First-principles data

PBEsol gives PtNi (P-6m2) a bare c-axis plasma frequency ωp,c of 4.995 eV, a product of resistivity and electron mean free path, averaged over directions of 5.692 10⁻¹⁶ Ω m², an in-plane ρ0 × λ (⊥ c) of 5.437 10⁻¹⁶ Ω m² and a c-axis resistivity–mean free path product of 6.279 10⁻¹⁶ Ω m².
PBEsol gives TaWC2 (P4/mmm) (-1.5% biaxial strain in the (001) plane) (remark: without LO-TO splitting) a highest-frequency Γ mode without LO–TO splitting of 652 cm⁻¹.
PBEsol predicts that NbLaBa2O6 (C2/m) has a calculated band gap Eg of 3.13 eV.
PBE predicts that Pt2LaB (P6_222) (+3% equibiaxial strain in (0001)) has a unit-cell parameter a of 5.730 Å, a unit-cell parameter c of 7.675 Å, a theoretical density of 12.32 g cm⁻³, a ⟨dNN⟩ of 2.387 Å, a d_min(La–first shell) of 3.089 Å and a longest La bond length in the first coordination shell of 3.455 Å. Measurements on unstrained Pt2LaB (P6222) find a = 5.522, c = 7.898 Å (diffraction).
PBEsol predicts that ordered Ge2.5Si1.5C (R3m) (+1.5% equibiaxial strain in (0001)) (remark: doubtful) has an E(ε) − E(0) of 3.850 meV/atom.
r²SCAN+D3(BJ) gives MoWS3Se (Pm) a theoretical density of 6.784 g cm⁻³, a ⟨dNN⟩ of 2.421 Å, a unit-cell parameter a of 5.545 Å, a b lattice parameter of 3.202 Å, a unit-cell parameter c of 6.537 Å and an interaxial angle β in the conventional cell of 106.3 °.
PET-OMat-S (machine-learned potential) predicts that ordered In0.5Ga0.5P (P3m1) ((0001) plane strained biaxially by +1.6%, remaining dimensions unchanged) has a lowest zone-centre optic mode frequency (negative when imaginary) of 62.55 cm⁻¹.
r2SCAN gives HfAl2PbO6 (P4/mmm) an E_f of -2.73 eV/atom.
PET-MAD-S 1.6 (machine-learned potential) gives SnGe2Si7 (R3m) a volume per atom of 22.0 Å^3/atom.
PET-OMat-S (machine-learned potential) predicts that BeCdSSe (R3m) has a volume per atom of 21.5 Å^3/atom.
PBEsol gives RuZrSr3O7 (I4mm) (remark: doubtful) an average DOS within approximately ±0.4 eV of the Fermi level of 0.274 states/eV per atom.
r2SCAN gives Co3Ni2Si10 (Immm) (-1% biaxial strain in the (001) plane) an average DOS within approximately ±0.4 eV of the Fermi level of 0.193 states/eV per atom, an E(ε) − E(0) of 2.999 meV/atom and an average in-plane normal stress (+ tensile, − compressive) of -3.742 GPa.
HSE06@PBE gives Sn2HfBa3O9 (P4/mmm) ((001) plane strained biaxially by -3%, remaining dimensions unchanged) a calculated band gap Eg of 3.85 eV.
PBEsol predicts that alpha-PbO2-type SnO2 (Pbcn) (-2.25% strain along the [100] axis, no transverse cell relaxation) has a lowest zone-centre optic mode frequency (negative when imaginary) of 137.8 cm⁻¹, a mean high-frequency relative permittivity of 4.693 and a long-wavelength index of refraction (isotropic average) of 2.166. As measured, unstrained SnO2 (P42/mnm) has a refractive index of 2 (mean index). As measured, unstrained SnO2 (rutile, P42/mnm) has an electronic permittivity of 4.
MACE-MPA-0 (machine-learned potential) gives Ti2HfSr3O9 (P-3m1) a volume per atom of 12.9 Å^3/atom.
PBEsol gives Sn3ZnO4 (P4mm) a direction-averaged hole mass mh (harmonic mean) of 0.848 m0.
PBE gives Ga3P2As (P3m1) a bulk modulus B0 of 71 GPa.
PBEsol predicts that cubic ZrO2 (Fm-3m) has a theoretical density of 6.341 g cm⁻³, a ⟨dNN⟩ of 2.188 Å, a unit-cell parameter a of 5.054 Å and an average Zr-site bond length (8 nearest neighbors) of 2.188 Å. Experiment gives ZrO2 (Fm-3m) a density of 5.9 g/cm³ (cubic, stabilised with CaO) and a = 5.08 Å (fluorite).
SevenNet-0 (machine-learned potential) gives CsCl-type CsI a Voigt–Reuss–Hill shear modulus of 4.19 GPa, an isotropic Young's modulus in the Voigt–Reuss–Hill (VRH) scheme of 11.00 GPa, a stiffness matrix element C11 of 20.16 GPa, a stiffness matrix element C12 of 4.47 GPa, a stiffness matrix element C44 of 2.68 GPa and a Poisson's ratio (Voigt–Reuss–Hill average) of 0.311. Measurements on it find a shear modulus of 7.3 GPa (CsCl type), a Young's modulus of 18 GPa (cubic, 293 K, polycrystal average from single-crystal data), a C11 of 24.6 GPa (B2, single crystal, 298 K), a C12 of 6.61 GPa (CsCl type, single crystal, 298 K), a C44 of 6.2 GPa (single crystal, 298 K, adiabatic) and a Poisson's ratio of 0.268 (CsCl structure, polycrystal, 298 K, Voigt-Reuss-Hill average of single-crystal constants, from single-crystal elastic constants).
PBEsol gives Ti2Zr2HfN5 (R3m) (+0.8% equibiaxial strain in (0001)) a volume per atom of 10.8 Å^3/atom.
PBEsol gives TiSe (Pnma) (under uniaxial strain of +1.6% in the [100] direction) a longest Se bond length in the first coordination shell of 2.706 Å and a mean ε_trans of -0.656 %.
LDA predicts that HfZr3O8 (C222) (+3% biaxial strain in the (100) plane) (remark: doubtful) has a direction-averaged hole mass mh (harmonic mean) of 1.969 m0.
PBE+U gives CrSeO5 (P4/n) a magnetic moment per atom of 0.29 μ_B/atom.
PW91 gives TaP (P-6m2) a lowest zone-centre optic mode frequency (negative when imaginary) of 324.0 cm⁻¹.